Calculations on a nanosheet of monoclinic BiSbTe₃ (#10) (1 layer) with r²SCAN+rVV10 yield a computed band-gap energy of 1.07 eV. Calculations on a (001) slab of tetragonal magnesium zinc oxide (MgZnO₂) (#141) (8.6 Å film) with HSE06@PBE yield a computed band-gap energy of 2.95 eV. As measured, Mg0.5Zn0.5O (alloy) has a band gap of 4.5 eV (film). Calculations on a (100) slab of beta-AlGaO₃ (#12) (5.9 Å film) with DFT-PBE yield a computed band-gap energy of 2.95 eV. When AlGaO3 (alloy, R-3c) is measured, the band gap is 6.45 eV (film, XPS energy-loss onset). Calculations on tetragonal nickel iridium germanide (NiIrGe) (#129) with DFT-PBEsol yield a computed band-gap energy of 0.00 eV. Calculations on cuprite (copper(I) oxide) with HSE03 yield a computed band-gap energy of 1.84 eV. Experimentally, it has a band gap of 2.17 eV (cuprite). Calculations on tetragonal ThHfSi₂O₈ (#119) with HSE03 yield a computed band-gap energy of 6.20 eV. Calculations on a (010) slab of orthorhombic Ta₃CN₂ (#38) (13.8 Å film) with RPBE yield a computed band-gap energy of 0.00 eV. With DFT-PBE, we obtain for AlGaPAs (I212121) a computed band-gap energy of 1.32 eV. With PBE0@PBE, we obtain for a nanosheet of monoclinic germanium phosphide (2 layers) a computed band-gap energy of 2.30 eV. Experimentally, bulk GeP (C2/m) has a band gap of 0.9 eV. With DFT-PBEsol, we obtain for a film with its surfaces parallel to the (110) planes of AlP (aluminum phosphide) (about 10 Å thick, with N for the outermost P) a computed band-gap energy of 0.24 eV. With DFT-HSE06, we obtain for a sheet of BiI3 (P-31m) (1 layer) a computed band-gap energy of 3.31 eV. Measurements on BiI3 (6-layer polytype, R-3) find a band gap of 2.8 eV (film, 1 layer, scanning tunnelling spectroscopy). Calculations on tetragonal Al₅P₄As (#82) with DFT (LDA) yield a computed band-gap energy of 1.45 eV. Calculations on the (11-20) surface of In5P3Sb2 (R3m) (8.7 Å film) with DFT-PBE yield a computed band-gap energy of 1.01 eV. With DFT-PBE, we obtain for tetragonal In-Ga-Bi compound InGa₂Bi₃ (#119) a computed band-gap energy of 0.00 eV. With r²SCAN+rVV10, we obtain for HfVS4 (P2/c) a computed band-gap energy of 0.00 eV. Calculations on a nanosheet of SnSi₃H (with Cl for the outermost H) with HSE03 yield a computed band-gap energy of 1.21 eV.